Computed values

C2HfNb in #160 was studied in HSE06 hybrid DFT, where its theoretical electronic band gap equals 0.00 eV.
Within vdW-DF-C09, Ca2InO3Cl in P4/nmm is found to have a theoretical electronic band gap of 2.38 eV.
AgIn in #63 was studied in HISS+SOC, where its theoretical electronic band gap equals 0.00 eV.
Within HSE06+D3(BJ), HfTe6TiZr in #146 is found to have a theoretical electronic band gap of 0.00 eV.
ScIr3Al2 in P4/mmm was studied in HSE06 hybrid DFT, where its theoretical electronic band gap equals 0.00 eV.
AuPd in #187 was studied in revTPSS, where its theoretical electronic band gap equals 0.00 eV.
Within MN15, spinel Ge3N4 (+1.5% strain applied along the [111] axis) is found to have a theoretical electronic band gap of 5.04 eV.
Al2O4Sr in #5 ((010) biaxial strain, ε = +0.75%) was studied in HSE06 hybrid DFT, where its theoretical electronic band gap equals 5.83 eV. Experimentally, unstrained Al2O4Sr (P21) has a band gap of 6.5 eV.
AsNbP2Ta2 in #38 was studied in LAK, where its theoretical electronic band gap equals 0.00 eV.
LiZrNO in P-6m2 was studied in TASK, where its theoretical electronic band gap equals 2.51 eV.
Si5Sn in #44 was studied in DFT (PBEsol), where its theoretical electronic band gap equals 0.21 eV.
CaSrTe2 in #166 was studied in HSE06 hybrid DFT, where its theoretical electronic band gap equals 2.39 eV.
Within r2SCAN0, Al3In2N5 in #119 is found to have a theoretical electronic band gap of 3.66 eV.
Within DD-r2SCANH, Ba2CaO4Sr in #10 is found to have a theoretical electronic band gap of 4.86 eV.
InGa2Al3Sb6 in P3m1 (at 3 GPa) was studied in HSE06 hybrid DFT, where its theoretical electronic band gap equals 0.97 eV.
L12 Mn3Ge in Pm-3m (+2% biaxial strain in the (001) plane) was studied in LAK, where its theoretical electronic band gap equals 0.00 eV. Measurements on unstrained Mn3Ge (phase not stated) find a band gap of 0 eV (a metal, no gap).